Simulation summary

Formula & Space group & Functional & Remark & ω_max(Γ) [cm⁻¹] & lab value \\
\hline
PdVO4 & I41md & r²SCAN & without LO-TO splitting & 718 & - \\
AlCo₄Mn₃ & I4/mmm, no. 139 & r²SCAN & without LO-TO splitting & 355 & - \\
Mo₂SrBaO₈ & I4̄m2, no. 119 & r²SCAN & without LO-TO splitting & 938 & Mo2SrBaO8 (alloy, I41/a): highest zone-centre phonon 892 cm⁻¹ (FT-Raman) \\
PdYF₅ & P1̄, no. 2 & r²SCAN & without LO-TO splitting & 568 & - \\
DyCl3 & Cmcm & r2SCAN+rVV10 & without LO-TO splitting & 283 & - \\
Y₂(CO₃)₂(C₂O₄)·2H₂O & Cmcm, no. 63 & r2SCAN+rVV10 & has imaginary modes; without LO-TO splitting & 3531 & - \\
V₃IrO₉ & C2/c, no. 15 & r2SCAN+U & without LO-TO splitting & 966 & - \\
Ga₂Mg₂Se₃S₂ & P3̄m1, no. 164 & r2SCAN+rVV10 & without LO-TO splitting & 454 & - \\
VLiRb₂O₄ & Cmc2₁, no. 36 & r²SCAN & without LO-TO splitting & 889 & - \\
Mg₂K₂Si₂O₇ & P3̄1m, no. 162 & r²SCAN & without LO-TO splitting & 933 & - \\
GdVO3 & P-1 & r2SCAN+U & without LO-TO splitting & 635 & - \\
Sr4CaO5 & I4/m & r²SCAN & without LO-TO splitting & 378 & - \\